Simulation summary

We ran r2SCAN+D3(BJ) on C<sub>12</sub>H<sub>8</sub>O<sub>4</sub>S<sub>4</sub> (C222<sub>1</sub>) (-1.2% biaxial strain in the (001) plane) and found that its lattice constant a is 3.889 Å, its lattice constant b is 29.41 Å, its lattice constant c is 10.32 Å, its density is 1.938 g/cm³, its mean distance to the nearest neighbour is 1.261 Å and its shortest distance from O to its first shell of neighbours is 0.974 Å. As measured, C12H8O4S4 (C2221) has a = 3.999, b = 29.96, c = 10.493 Å (293 K, diffraction, on the paper's own axes).

We ran r2SCAN+D3(BJ) on Hf<sub>3</sub>S<sub>4</sub>SeTe (P3m1) and found that its lattice constant a is 3.683 Å, its lattice constant c is 18.32 Å, its density is 6.717 g/cm³ and its mean distance to the nearest neighbour is 2.600 Å.

We ran HSE06+D3 on Bi4Se3Te3 (R3m) (+1.6% uniaxial strain along [11-20]) and found that its lattice constant a is 4.251 Å, its lattice constant c is 60.31 Å, its density is 7.609 g/cm³, its mean distance to the nearest neighbour is 2.997 Å, its shortest distance from Bi to its first shell of neighbours is 2.858 Å and its longest distance from Bi to its first shell of neighbours is 3.099 Å.

We ran r²SCAN on MgBi2O6 (P-31m) and found that its lattice constant a is 5.451 Å, its lattice constant c is 4.503 Å, its density is 7.714 g/cm³ and its mean distance to the nearest neighbour is 2.124 Å.

When ordered PbZn<sub>0.5</sub>Hg<sub>0.5</sub>Te<sub>2</sub> (P2/m) (at 3 GPa) is calculated with r²SCAN, the lattice constant a is 7.479 Å, the lattice constant b is 4.306 Å, the lattice constant c is 7.515 Å, the density is 8.661 g/cm³, the mean distance to the nearest neighbour is 2.977 Å and the shortest distance from Hg to its first shell of neighbours is 2.993 Å.

We ran r²SCAN on La<sub>2</sub>InO<sub>2</sub> (I4/mmm) and found that its lattice constant a is 4.044 Å, its lattice constant c is 14.99 Å, its density is 5.754 g/cm³, its mean distance to the nearest neighbour is 2.654 Å, its shortest distance from In to its first shell of neighbours is 3.811 Å and its longest distance from In to its first shell of neighbours is 4.258 Å.

When Zr<sub>4</sub>MoGa<sub>3</sub> (I4/mcm) (at 8 GPa) is calculated with r²SCAN, the lattice constant a is 10.49 Å, the lattice constant c is 5.162 Å, the density is 7.840 g/cm³, the mean distance to the nearest neighbour is 2.706 Å, the shortest distance from Ga to its first shell of neighbours is 2.581 Å and the longest distance from Ga to its first shell of neighbours is 2.983 Å.

When Co4Ga (I4/m) (spins alternating (001) planes) is calculated with PBEsol, the lattice constant a is 5.501 Å, the lattice constant c is 3.477 Å, the density is 9.640 g/cm³ and the mean distance to the nearest neighbour is 2.391 Å.

When rutile WO<sub>2</sub> (P4<sub>2</sub>/mnm) is calculated with r²SCAN, the lattice constant a is 4.979 Å, the lattice constant c is 2.686 Å, the density is 10.77 g/cm³, the mean distance to the nearest neighbour is 1.970 Å, the shortest distance from O to its first shell of neighbours is 1.970 Å and the longest distance from O to its first shell of neighbours is 2.052 Å. Experiment gives WO2 (monoclinic, P21/c) a density of 10.8 g/cm³ (298 K).

We ran r²SCAN on Ni<sub>2</sub>In<sub>3</sub> (P-3m1) (-1.2% uniaxial strain along [0001]) and found that its lattice constant a is 4.392 Å, its lattice constant c is 5.252 Å, its density is 8.740 g/cm³, its mean distance to the nearest neighbour is 2.610 Å, its shortest distance from In to its first shell of neighbours is 2.601 Å and its longest distance from In to its first shell of neighbours is 3.144 Å. Experiment gives unstrained Ni2In3 (P-3m1) a = 4.387, c = 5.295 Å (diffraction).

When BiAs7S12 (Pm) is calculated with r2SCAN+D3(BJ), the lattice constant a is 11.00 Å, the lattice constant b is 3.586 Å, the lattice constant c is 11.35 Å, the density is 4.148 g/cm³, the mean distance to the nearest neighbour is 2.315 Å and the β of the conventional cell is 90.86 °.

When YSc<sub>2</sub>Sb<sub>3</sub> (I4/mmm) is calculated with PBEsol, the lattice constant a is 4.193 Å, the lattice constant c is 17.71 Å, the density is 5.803 g/cm³ and the mean distance to the nearest neighbour is 2.911 Å.

When MgCd4S4Te (R3m) (-1.2% uniaxial strain along [0001]) is calculated with HSE06, the lattice constant a is 4.242 Å, the lattice constant c is 51.11 Å, the density is 4.565 g/cm³, the mean distance to the nearest neighbour is 2.543 Å, the shortest distance from Cd to its first shell of neighbours is 2.523 Å and the longest distance from Cd to its first shell of neighbours is 2.822 Å.

We ran r²SCAN on BaSrZnP2 (No. 36) and found that its lattice constant a is 4.295 Å, its lattice constant b is 16.72 Å, its lattice constant c is 7.510 Å, its density is 4.339 g/cm³ and its mean distance to the nearest neighbour is 2.744 Å.

We ran HSE06 on KAgO<sub>2</sub> (Pmmm) and found that its lattice constant a is 2.973 Å, its lattice constant b is 3.667 Å, its lattice constant c is 5.898 Å, its density is 4.621 g/cm³ and its mean distance to the nearest neighbour is 2.211 Å.

When CoPd<sub>4</sub>In<sub>3</sub> (P2/m) (-0.8% biaxial strain in the (001) plane) is calculated with PBEsol, the lattice constant a is 5.532 Å, the lattice constant b is 4.150 Å, the lattice constant c is 5.536 Å, the density is 10.86 g/cm³, the mean distance to the nearest neighbour is 2.709 Å and the shortest distance from Co to its first shell of neighbours is 2.700 Å.

When Ti<sub>2</sub>CuAl (Pmmm) (+1.5% biaxial strain in the (001) plane) is calculated with r²SCAN, the lattice constant a is 2.913 Å, the lattice constant b is 4.002 Å, the lattice constant c is 10.49 Å, the density is 5.056 g/cm³, the mean distance to the nearest neighbour is 2.562 Å and the shortest distance from Al to its first shell of neighbours is 2.582 Å.

We ran r²SCAN on Fe<sub>5</sub>Ga (C2/m) (spins ferromagnetic) and found that its lattice constant a is 8.601 Å, its lattice constant b is 4.078 Å, its lattice constant c is 5.017 Å, its density is 8.074 g/cm³, its mean distance to the nearest neighbour is 2.460 Å and its β of the conventional cell is 125.4 °.

When Ir7Co (Fm-3m) is calculated with r²SCAN, the lattice constant a is 7.641 Å, the density is 20.91 g/cm³ and the mean distance to the nearest neighbour is 2.701 Å.

When SbO<sub>2</sub>IF<sub>8</sub> (P2<sub>1</sub>/c) (at 4 GPa) is calculated with r2SCAN+D3(BJ), the lattice constant a is 5.203 Å, the lattice constant b is 9.407 Å, the lattice constant c is 11.81 Å, the density is 5.045 g/cm³, the mean distance to the nearest neighbour is 1.834 Å and the shortest distance from F to its first shell of neighbours is 1.819 Å. Measurements on SbO2IF8 (P21/c) find a = 5.72, b = 9.96, c = 12.56 Å (single crystal, single-crystal X-ray diffraction, on the paper's own axes).

We ran r²SCAN on Ti2AlC MAX phase (P63/mmc) (-1% uniaxial strain along [0001]) and found that its lattice constant a is 3.060 Å, its lattice constant c is 13.58 Å, its density is 4.064 g/cm³, its mean distance to the nearest neighbour is 2.293 Å, its shortest distance from Al to its first shell of neighbours is 2.865 Å and its longest distance from Al to its first shell of neighbours is 3.060 Å. Measurements on unstrained Ti2AlC (P63/mmc) find a = 3.058, c = 13.649 Å (polycrystal) and a density of 4.11 g/cm³ (theoretical density from lattice parameters).

When Zr2TiCo3Cu6 (Fmmm) is calculated with r²SCAN, the lattice constant a is 5.016 Å, the lattice constant b is 8.220 Å, the lattice constant c is 15.07 Å, the density is 8.427 g/cm³, the mean distance to the nearest neighbour is 2.460 Å and the shortest distance from Ti to its first shell of neighbours is 2.419 Å.

When tetragonal Pb<sub>3</sub>O<sub>4</sub> is calculated with r²SCAN, the lattice constant a is 8.902 Å, the lattice constant c is 6.645 Å, the density is 8.646 g/cm³, the mean distance to the nearest neighbour is 2.194 Å, the shortest distance from Pb to its first shell of neighbours is 2.156 Å and the longest distance from Pb to its first shell of neighbours is 2.337 Å. As measured, it has a = 8.815, c = 6.563 Å (tetragonal) and a density of 8.92 g/cm³ (minium).

When La<sub>2</sub>NiSnO<sub>6</sub> (P4/mmm) (at 6 GPa) is calculated with r²SCAN, the lattice constant a is 3.937 Å, the lattice constant c is 7.976 Å, the density is 7.404 g/cm³, the mean distance to the nearest neighbour is 2.102 Å, the shortest distance from La to its first shell of neighbours is 2.621 Å and the longest distance from La to its first shell of neighbours is 2.995 Å.